We ran PBEsol on antifluorite Na2S in Fm-3m (at 4 GPa) and found that its lattice parameter a is 6.268 Å, its ρ is 2.105 g/cm³, its mean nearest-neighbour (NN) spacing is 2.714 Å, its distance from sulfur to the closest atom in its first coordination shell is 2.714 Å, its longest S–X distance (X = first-shell neighbor) is 2.714 Å and its change in cell volume is -10.03 %. Measurements on Na2S (Fm-3m) at ambient pressure find a density of 1.86 g/cm³ (printed as specific gravity). Measurements on Na2S (fluorite, Fm-3m) at ambient pressure find a = 6.53 Å (X-ray diffraction).

We ran r²SCAN on half-Heusler LiAlSi (pressure: 10 GPa) and found that its lattice parameter a is 5.683 Å, its ρ is 2.244 g/cm³, its mean nearest-neighbour (NN) spacing is 2.461 Å, its distance from silicon to the closest atom in its first coordination shell is 2.461 Å, its longest Si–X distance (X = first-shell neighbor) is 2.461 Å and its change in cell volume is -11.09 %. Experiment gives LiAlSi (F-43m) at ambient pressure a = 5.93 Å (experimental value quoted from Pearson's Handbook).

When TiP in P63/mmc is calculated with r²SCAN, the lattice parameter a is 3.497 Å, the length of lattice vector c is 11.69 Å, the ρ is 4.233 g/cm³ and the mean nearest-neighbour (NN) spacing is 2.464 Å. As measured, it has a = 3.499 Å (AsTi type) and a density of 4.08 g/cm³ (crystal or theoretical maximum density).

When TiNi2Sn in Fm-3m is calculated with PBEsol, the lattice parameter a is 6.038 Å, the ρ is 8.567 g/cm³ and the mean nearest-neighbour (NN) spacing is 2.615 Å. When it is measured, a = 6.09 Å and the density is 8.35 g/cm³ (AlCu2Mn type, powder, X-ray density).

When AlB2-type YB2 in P6/mmm (at 6 GPa) is calculated with PBEsol, the lattice parameter a is 3.239 Å, the length of lattice vector c is 3.781 Å, the ρ is 5.344 g/cm³, the mean nearest-neighbour (NN) spacing is 2.133 Å, the distance from boron to the closest atom in its first coordination shell is 1.870 Å and the longest B–X distance (X = first-shell neighbor) is 1.870 Å. In the lab, YB2 (AlB2 type, P6/mmm) at ambient pressure shows a density of 5.05 g/cm³ (calculated from the unit cell). In the lab, YB2 (P6/mmm) at ambient pressure shows a = 3.304, c = 3.843 Å (polycrystal, X-ray diffraction).

When InGaN2 in R3m is calculated with PBEsol, the lattice parameter a is 3.347 Å, the length of lattice vector c is 16.53 Å, the ρ is 6.605 g/cm³, the mean nearest-neighbour (NN) spacing is 1.992 Å, the distance from nitrogen to the closest atom in its first coordination shell is 1.922 Å and the longest N–X distance (X = first-shell neighbor) is 2.162 Å.

We ran PBEsol on Na in Im-3m, no. 229 and found that its lattice parameter a is 4.171 Å, its ρ is 1.052 g/cm³, its mean nearest-neighbour (NN) spacing is 3.612 Å, its distance from sodium to the closest atom in its first coordination shell is 3.612 Å and its longest Na–X distance (X = first-shell neighbor) is 3.612 Å. Experiment gives it a = 4.291 Å (cI2) and a density of 0.972 g/cm³ (bcc, 273 K).

When B1 NbC ((111) in-plane biaxial strain of +0.8%) is calculated with PBEsol, the lattice parameter a is 4.465 Å, the ρ is 7.830 g/cm³, the mean nearest-neighbour (NN) spacing is 2.232 Å, the distance from niobium to the closest atom in its first coordination shell is 2.232 Å, the longest Nb–X distance (X = first-shell neighbor) is 2.232 Å and the out-of-plane strain ε⊥ for the (111) orientation is -0.587 %. As measured, unstrained NbC (B1 (NaCl), Fm-3m) has a = 4.469 Å (MC_x). As measured, unstrained NbC (face-centred cubic, Fm-3m) has a density of 7.85 g/cm³ (theoretical density).

When PtS in P42/mmc (-3% biaxial strain in the (001) plane) is calculated with r²SCAN, the lattice parameter a is 3.391 Å, the length of lattice vector c is 6.263 Å, the ρ is 10.47 g/cm³, the mean nearest-neighbour (NN) spacing is 2.308 Å, the distance from sulfur to the closest atom in its first coordination shell is 2.308 Å and the longest S–X distance (X = first-shell neighbor) is 2.308 Å. In the lab, unstrained PtS (cooperite, P42/mmc) shows a = 3.47, c = 6.12 Å and a density of 10.2 g/cm³ (calculated from X-ray cell).

We ran PBEsol on moissanite-6H (SiC) (initially P63mc, polymorph 1) and found that its lattice parameter a is 3.081 Å, its length of lattice vector c is 15.12 Å, its ρ is 3.216 g/cm³, its mean nearest-neighbour (NN) spacing is 1.886 Å and its min. NN distance for Si is 1.885 Å. Measurements on SiC (P63mc) find a = 3.08, c = 15.11 Å (α, hexagonal, 300 K) and a density of 3.2 g/cm³ (α (6H)).

We ran PBEsol on cuprostibite (Cu2Sb) and found that its lattice parameter a is 3.959 Å, its length of lattice vector c is 6.049 Å, its ρ is 8.718 g/cm³ and its mean nearest-neighbour (NN) spacing is 2.569 Å. In experiments on Cu2Sb (P4/nmm), a = 4.001, c = 6.104 Å (C38 (Cu2Sb type)) and the density is 8.339 g/cm³.

When D022 TaAl3 in I4/mmm, no. 139 is calculated with PBEsol, the lattice parameter a is 3.829 Å, the length of lattice vector c is 8.502 Å, the ρ is 6.978 g/cm³ and the mean nearest-neighbour (NN) spacing is 2.707 Å. As measured, TaAl3 (I4/mmm) has a = 3.84 Å (tI8) and a density of 6.889 g/cm³ (X-ray).